First-principles data

Calculations on Fe2Zr6N (P2_1/c, monoclinic) with DFT-r2SCAN yield a largest spin moment within a sphere of 1.51 μB and a best other order less best altermagnet of -38 meV per magnetic atom. Calculations on PbLi2Cs3F9 (P-3m1, trigonal) with DFT-r2SCAN yield a hole mass (in the ab plane) of 3.6 m_e. With r2SCAN+rVV10, we obtain for C5H7Cl2NO2 (P2_1/c, monoclinic) a volume of 10.8 Å³ per atom. As measured, it has a volume of 11.33 Å³/atom (173 K, diffraction). With DFT-r2SCAN, we obtain for Ag2C2O5 (P1, triclinic) an elastic constant (C11) of 63.6 GPa, an elastic constant (C12) of 62.2 GPa, an elastic constant (C13) of 48.7 GPa, an elastic constant (C22) of 98.2 GPa, an elastic constant (C23) of 45.8 GPa and an elastic constant (C33) of 60.3 GPa.